Cd2ZnSe3 (I-4m2, No. 119) was studied in PET-OMAD-S (machine-learned potential), where its volume equals 26.1 Å³/atom.
GaB3N2As2 (Imm2, No. 44) was studied in r²SCAN+D3(BJ), where its volume equals 15.5 Å³/atom.
Within WC, CaMg4Y (P-6m2, No. 187) (under biaxial strain of -0.8% in the (0001) plane) is found to have a volume of 25.9 Å³/atom.
Within DFT (PBEsol), Fe2Co3Ni3 (R-3m, No. 166) is found to have a volume of 10.7 Å³/atom.
Within DFT (PBE), marcasite-type FeSe2 (Pnnm) (remark: doubtful) is found to have a volume of 16.7 Å³/atom. Experiment gives it a volume of 16.48 Å³/atom (50 K, diffraction).
Within PET-OMat-S (machine-learned potential), rhombohedral RbGeI3 (R3m) is found to have a volume of 46.5 Å³/atom. In the lab, RbGeI3 (Pm-3m) shows a volume of 43.07 Å³/atom (diffraction).
Within EAM (force field), Co3Pt (Pm-3m, No. 221) (20 GPa) is found to have a volume of 10.9 Å³/atom.
Within WC, GeBiGaSe4 (I-4m2) is found to have a volume of 24.8 Å³/atom.
SiGe2C (P3m1) was studied in DFT (LDA), where its volume equals 15.5 Å³/atom.
ordered Cd0.5Zn0.5S (P3m1, No. 156) (under biaxial strain of -0.5% in the (0001) plane) was studied in Stillinger-Weber (force field), where its volume equals 22.0 Å³/atom.
ordered Hf0.25Zr0.25Ti0.5O2 (C222, No. 21) (under biaxial strain of +0.75% in the (001) plane) was studied in PET-OMat-S (machine-learned potential), where its volume equals 13.1 Å³/atom.
Within PET-OMat-S (machine-learned potential), PbTi2SnO6 (P4/mmm) (at 6 GPa) is found to have a volume of 12.0 Å³/atom.
TaNb3As2N2 (Pmm2) was studied in DFT (r2SCAN), where its volume equals 14.2 Å³/atom.
CuZn5O6 (P3m1, No. 156) was studied in SevenNet-l3i5 (machine-learned potential), where its volume equals 12.3 Å³/atom.
Within DFT (PBEsol), LiLa4AuO8 (Cmmm) (+3% uniaxial strain along [001]) is found to have a volume of 14.7 Å³/atom. Measurements on unstrained LiLa4AuO8 (Cmmm) find a volume of 14.80 Å³/atom (diffraction).
PdAgCuSb (P3m1, No. 156) was studied in PET-OMAD-S (machine-learned potential), where its volume equals 17.3 Å³/atom.
Within DFT (PBEsol), pyrochlore Cd2Ta2O7 (+1% [110] uniaxial strain) is found to have a volume of 12.8 Å³/atom. As measured, unstrained Cd2Ta2O7 (Fd-3m) has a volume of 12.71 Å³/atom (diffraction).
Within DFT (r2SCAN), TaAl (P4/mmm) is found to have a volume of 16.6 Å³/atom.
Within DFT (PBEsol), anatase IrO2 (I41/amd) is found to have a volume of 12.0 Å³/atom. In the lab, IrO2 (P42/mnm) shows a volume of 10.68 Å³/atom (diffraction).
Within DFT (PBEsol), AgGaOS (R3m, No. 160) is found to have a volume of 14.1 Å³/atom.
ordered Cd0.5Zn0.5Se (R3m, No. 160) was studied in PBE+D4, where its volume equals 25.6 Å³/atom.
Within AM05, rutile (TiO2) is found to have a volume of 10.4 Å³/atom. Experiment gives it a volume of 10.39 Å³/atom (300 K, diffraction).
alpha-RhBi2 was studied in revPBE, where its volume equals 25.7 Å³/atom. Experimentally, it has a volume of 24.14 Å³/atom (diffraction).
Within DFT (PBE), Zr5CN4 (C2/m, No. 12) (under biaxial strain of +3% in the (001) plane) is found to have a volume of 12.9 Å³/atom.